Simulation summary

monoclinic C₃Cr₄Ge₃Hf₂ (C2/c)
functional: r2SCAN meta-GGA
volume: 12.8 Å^3/atom

monoclinic La₄N₂S₃ (C2/c)
functional: r2SCAN meta-GGA
volume: 23.8 Å^3/atom

tetragonal SnTa₂ (I4/mmm)
functional: r2SCAN meta-GGA
volume: 19.0 Å^3/atom

Sm2ThS5 (Pnma)
functional: r2SCAN meta-GGA
volume: 23.1 Å^3/atom

monoclinic Ag₂Cs₃KSb₂ (Pm)
functional: r2SCAN+rVV10
volume: 39.1 Å^3/atom

triclinic MgMn₁₂O₂₄Zn₆ (P1)
functional: r2SCAN+U
volume: 10.8 Å^3/atom

BaCd2 (Imma)
functional: r2SCAN meta-GGA
volume: 31.8 Å^3/atom

monoclinic F₇Rb₃Y (Cm)
functional: r2SCAN meta-GGA
volume: 19.9 Å^3/atom

monoclinic CuO₅Pd₂ (C2/c)
functional: r2SCAN meta-GGA
volume: 10.7 Å^3/atom

rhombohedral BiCu₃Se₃ (R3̄)
functional: r2SCAN meta-GGA
volume: 21.0 Å^3/atom

monoclinic BrClHgO₂Pb₂ (Cm)
functional: r2SCAN meta-GGA
volume: 23.1 Å^3/atom

hexagonal AuCuMg₃PdY₃ (P6̄)
functional: r2SCAN meta-GGA
volume: 21.9 Å^3/atom

orthorhombic Ge₆Mn₄Zr (Fmm2)
functional: r2SCAN meta-GGA
volume: 16.0 Å^3/atom

monoclinic F₅GaK₂ (C2/m)
functional: r2SCAN meta-GGA
volume: 14.5 Å^3/atom

triclinic C₁₃H₉CdN₅S₅ (P1̄)
functional: r2SCAN+rVV10
volume: 13.6 Å^3/atom

monoclinic As₂Cl₈Rb (C2/m)
functional: r2SCAN+rVV10
volume: 29.9 Å^3/atom

monoclinic CaGe₂N₂Sr₂ (P2₁/m)
functional: r2SCAN meta-GGA
volume: 21.3 Å^3/atom

orthorhombic O₅PuRbSr₂ (Immm)
functional: r2SCAN meta-GGA
volume: 17.8 Å^3/atom

tetragonal Co₃Ni₁₂Pt (P4/mmm)
functional: r2SCAN meta-GGA
volume: 11.0 Å^3/atom

orthorhombic Al₆Ca₃Pd₅ (Pmmn)
functional: r2SCAN meta-GGA
volume: 18.4 Å^3/atom

monoclinic AsSb₂Sn₆Te₃ (C2/m)
functional: r2SCAN+rVV10
volume: 28.8 Å^3/atom

Ac2PuTe3 (Immm)
functional: r2SCAN+rVV10
volume: 35.4 Å^3/atom

Na2FeSnO4 (P2/m)
functional: r2SCAN+U
volume: 11.6 Å^3/atom

trigonal Y₂CmN₃ (P3̄m1)
functional: r2SCAN meta-GGA
volume: 15.1 Å^3/atom

Y2ScRhAl3Ge2 (Amm2)
functional: r2SCAN meta-GGA
volume: 18.9 Å^3/atom

hexagonal Ge₃LaTi (P6₃/mmc)
functional: r2SCAN meta-GGA
volume: 20.4 Å^3/atom

trigonal As₂CuNi (P3̄m1)
functional: r2SCAN meta-GGA
volume: 15.0 Å^3/atom

trigonal Cd₂Cl₉Cs₃Pu (P3̄m1)
functional: r2SCAN+rVV10
volume: 30.9 Å^3/atom

trigonal Au₂Bi₄Pd₉ (P3̄m1)
functional: r2SCAN meta-GGA
volume: 18.4 Å^3/atom

Ti6Fe5Zn (Immm)
functional: r2SCAN meta-GGA
volume: 13.7 Å^3/atom

C2H2KN5O2 (P21/c)
functional: r2SCAN+rVV10
volume: 11.9 Å^3/atom
measured: volume 12.62 Å³/atom (293 K, diffraction)

trigonal AgCsI₈In₂ (P3̄)
functional: r2SCAN+rVV10
volume: 41.8 Å^3/atom